formula & symmetry & system & experiment & functional & remark & result \\
\hline
Pd$_{2}$BaP$_{2}$ & No. 139 & C2/m before relaxation & - & DFT-PBEsol & - & ΔE relative to P4/mmm 6.45 meV per atom \\
TlMgH$_{3}$ & No. 221 & under biaxial strain of +3% in the (110) plane & - & DFT-PBE & - & theoretical density 5.571 g cm⁻³; average distance from each atom to its closest neighbor 2.203 Å; d$_{min}$(Tl–first shell) 2.822 Å; longest Tl bond length in the first coordination shell 2.942 Å; out-of-plane strain normal to (110) -1.187 % \\
ordered SnS$_{1.25}$Se$_{0.75}$ & No. 156 & (0001) plane strained biaxially by +2.4%, remaining dimensions unchanged & unstrained SnS1.25Se0.75 (alloy, P-3m1): optical gap 1.71 eV (300 K, piezoreflectance) & HSE06@PBE & - & calculated min. direct gap 1.650 eV \\
MnFe2Pt4Ni5 & Pmm2 & - & - & DFT-PBEsol & - & electronic DOS in a window of about ±0.4 eV centered on the Fermi energy 0.864 states/eV per atom; spin polarization around the Fermi energy -31.25 %; maximum local spin moment 3.446 μ_B \\
PtIrW$_{6}$ & No. 123 & - & - & DFT-PBE & doubtful: it includes the strain energy of another functional's geometry & formation energy from the elements 0.03 eV per atom \\
LaAlO3 & I4/mcm & - & - & PET-MAD-S 1.6 (machine-learned potential) & - & lowest zone-center optical phonon frequency (negative if imaginary) -48.99 cm-1 \\
SnZrPb$_{2}$O$_{6}$ & No. 38 & under biaxial strain of -3% in the (100) plane & - & DFT-PBEsol & - & E$_{strained}$ − E$_{unstrained}$ 24.68 meV per atom; average in-plane normal stress (+ tensile, − compressive) -9.697 GPa \\
Ge$_{4}$S$_{2}$SeTe & No. 6 & under biaxial strain of +2% in the (001) plane & - & rev-vdW-DF2 & - & E$_{strained}$ − E$_{unstrained}$ 4.698 meV per atom; average in-plane normal stress (+ tensile, − compressive) 1.599 GPa \\